We ran r2SCAN meta-GGA on CdZnS2 in P-4m2 (remark: doubtful: it includes the strain energy of another functional's geometry) and found that its ΔE relative to R3m is -14.83 meV/atom. When TaWMoP3 in #187 (P-6m2 order with 0% unlike pairs) is calculated with SevenNet-l3i5 (machine-learned potential), the enthalpy of formation is -0.75 eV per atom. We ran DFT (PBEsol) on In2CO in #156 and found that its calculated band-gap energy is 0.00 eV. We ran PBE+D3(BJ) on Cd2Ti2P3Cl3 in #12 (at 3 GPa) and found that its longest center-to-vertex distance in the P coordination polyhedron is 2.643 Å and its change in cell volume is -6.586 %. When In3Al3N4Sb2 in P3m1 is calculated with PBE+D3(BJ), the enthalpy of formation is -0.54 eV per atom. When Cr in Im-3m is calculated with r2SCAN meta-GGA, the volume per atom is 11.2 Å³ per atom. Experimentally, it has a volume of 11.99 Å³/atom (diffraction). We ran DFT (PBEsol) on SrBaHf2O6 in #123 and found that its crystal density is 8.044 g cm⁻³, its mean NN distance is 2.223 Å, its lattice parameter a is 4.121 Å, its unit cell dimension c is 8.241 Å and its ⟨dNN⟩ (Hf site, 6-fold coordination) is 2.060 Å. When HfGe2SiO8 in #12 is calculated with DFT (PBE), the calculated minimum direct band gap is 2.665 eV. We ran DFT (PBEsol) on NaZn2 in #191 (at 4 GPa) (remark: doubtful) and found that its Fermi-surface average of vF is 9.447 10⁵ m/s. We ran DFT (PBE) on CsGaSeTe in #25 and found that its crystal density is 4.279 g cm⁻³, its mean NN distance is 2.794 Å, its lattice parameter a is 4.138 Å, its cell length b is 4.393 Å, its unit cell dimension c is 8.734 Å and its ⟨dNN⟩ (Ga site, 4-fold coordination) is 2.599 Å. We ran DFT (PBE) on Cs3LuI3Br3 in R3m (at 1 GPa) and found that its hole effective mass (harmonic mean over directions) is 1.579 m0. When In3GaP4 in #115 (+0.8% biaxial strain in the (001) plane) is calculated with MACE-MPA-0+D3(BJ) (machine-learned potential), the volume per atom is 24.7 Å³ per atom. We ran DFT (PBEsol) on CsBa2AsBr2 in #187 (remark: doubtful) and found that its hole effective mass (harmonic mean over directions) is 1.359 m0. We ran MACE-MPA-0 (machine-learned potential) on In3P2Sb in P3m1 and found that its polycrystalline shear modulus in the Voigt-Reuss-Hill approximation is 20.36 GPa, its VRH-averaged elastic modulus E is 54.18 GPa, its c11 is 86.29 GPa, its c12 is 39.70 GPa, its c13 is 34.65 GPa and its c33 is 89.13 GPa. When Ga6Se7 in #11 is calculated with DFT-LDA (remark: doubtful: it includes the strain energy of another functional's geometry), the enthalpy of formation is -0.44 eV per atom. When IrNi3Si4 in Cc is calculated with SCAN, the calculated band-gap energy is 0.00 eV. When Ag5FBr4 in #139 (at 6 GPa) is calculated with r2SCAN meta-GGA, the calculated band-gap energy is 0.45 eV. We ran rigid-ion Morse (force field) on SnGe2SiO8 in P3m1 (remark: without LO-TO splitting) and found that its ω_max(Γ) is 1066 cm-1. When Ga3AlN4 in #6 is calculated with DFT (PBEsol), the d_min(Al–first shell) is 1.895 Å and the longest center-to-vertex distance in the Al coordination polyhedron is 1.903 Å. When BaCuO2 in Pmma is calculated with DFT (PBEsol) (remark: doubtful), the enthalpy of formation is -1.66 eV per atom. We ran DFT-LDA on ReTe2 in R3m (remark: doubtful: it includes the strain energy of another functional's geometry) and found that its enthalpy of formation is 0.21 eV per atom. We ran DFT (PBEsol) on cubic Rb2SiF6 in Fm-3m (+1% uniaxial strain along [001]) and found that its volume per atom is 16.5 Å³ per atom. We ran PET-OMat-S (machine-learned potential) on Ta2W3CrC6 in #8 and found that its polycrystalline shear modulus in the Voigt-Reuss-Hill approximation is 204.9 GPa, its VRH-averaged elastic modulus E is 510.8 GPa, its Poisson's ratio (Voigt–Reuss–Hill average) is 0.246, its longitudinal sound speed in the polycrystalline material is 6.680 km s⁻¹, its vt (polycrystal) is 3.874 km s⁻¹ and its Debye temperature from elastic constants is 584.2 K. When CrTiHfN3 in #156 is calculated with SevenNet-l3i5 (machine-learned potential), the enthalpy of formation is -1.27 eV per atom.